{"compound": "PbSi5N8", "space_group": "Pm", "method": "r²SCAN", "remark": "doubtful: it includes the strain energy of another functional's geometry", "enthalpy of formation [eV atom⁻¹]": -0.8}
{"compound": "Co-Cu compound Co6Cu", "space_group": "R-3m", "method": "CHGNet 0.3.0 (machine-learned potential)", "mean atomic volume [A^3/atom]": 11}
{"compound": "perovskite-type LaRh3B", "system": "+2.25% uniaxial strain along [001], other dimensions held", "method": "MACE-MPA-0 (machine-learned potential)", "strain energy per atom [meV per atom]": 5.820, "uniaxial stress (tension positive) [GPa]": 5.121}
{"compound": "In2PAs", "space_group": "P-4m2", "method": "PBE", "mean atomic volume [A^3/atom]": 28}
{"compound": "rubidium lanthanum sulfide (RbLaS2)", "space_group": "R-3m", "system": "+2% biaxial strain in the (0001) plane", "method": "WC", "remark": "without LO-TO splitting", "maximum zone-center phonon frequency (no LO-TO splitting) [1/cm]": 235}
{"compound": "beta-quartz silica", "system": "+1% uniaxial strain along [0001]", "method": "BKS (force field)", "mean atomic volume [A^3/atom]": 14, "experiment": "unstrained SiO2 (P6222): volume = 13.23 Å³/atom (diffraction)"}
{"compound": "Sn2NBr", "system": "2D sheet, +0.8% uniaxial strain in its plane, at right angles to a shortest lattice vector", "method": "PBE", "remark": "doubtful", "conduction-band effective mass [m_0]": 0.28}
{"compound": "Ni2PAs", "space_group": "C2/m", "system": "+2.4% biaxial strain in the (100) plane, other dimensions held", "method": "PBEsol", "mean nearest-neighbour distance [Å]": 2.312, "minimum first-shell coordination distance d_min of Ni [Å]": 2.253, "longest Ni bond length in the first coordination shell [Å]": 2.711}